DFT results

| Formula | Symmetry | Case | Method | Remark | Result | observed |
|---|---|---|---|---|---|---|
| Pt3S2Se4 | C2/m | C2/m order with 44% unlike pairs | PBE+D3(BJ) | doubtful | electronic density of states near the Fermi level (within about 0.2 eV) 0.174 states/eV per atom | - |
| K2NiF4-type Ba2RuO4 | I4/mmm | - | MACE-MPA-0 (machine-learned potential) | - | mean atomic volume 15.9 Å^3/atom | - |
| YInN2 | P-3m1, #164 | at a pressure of 2 GPa | PET-OMat-S (machine-learned potential) | - | mean atomic volume 13.7 Å^3/atom | - |
| Pb5CdTe6 | C2/m, #12 | - | PET-MAD-S 1.6 (machine-learned potential) | without LO-TO splitting | top zone-centre optical mode 113 cm^-1 | - |
| vanadium monoboride | Fm-3m, #225 | uniaxially strained by -0.75% along [110] | PET-OMat-S (machine-learned potential) | - | strain energy 0.433 meV atom⁻¹; tension-positive uniaxial stress -2.016 GPa | - |
| TiPdAlAs | Pmn21, #31 | uniaxially strained by -0.8% along [010] | PBE | - | longest As bond length in the first coordination shell 2.819 Å; mean strain normal to the load axis 0.263 % | - |
| rubidium germanium iodide | Pm-3m, #221 | - | r2SCAN | - | mean atomic volume 40.9 Å^3/atom | volume 43.07 Å³/atom (diffraction) |
| TaNbO5 | P21/m, #11 | at a pressure of 8 GPa | PBE | - | electron effective mass m* 0.54 m0 | - |
| CuTaS3 | Pnma, #62 | ε_biax = -1% in the (001) plane | optB88-vdW | doubtful: the gap is so narrow that the bands may be inverted | electron effective mass m* 0.76 m0 | - |
| PtNiSi2 | Pm | +4.5% shear strain between [100] and [010] | PBEsol | - | calculated band gap Eg 0.00 eV | - |
| gallium oxychloride | - | sheet | PBE | - | ionization potential 8.16 eV | - |
| CuSnO2 | I4mm, #107 | - | MACE-MPA-0 (machine-learned potential) | - | VRH shear modulus G 30.99 GPa; E_Hill 84.68 GPa; stiffness matrix element C11 133.2 GPa; stiffness matrix element C12 103.9 GPa; stiffness matrix element C13 76.19 GPa; stiffness matrix element C33 170.2 GPa | - |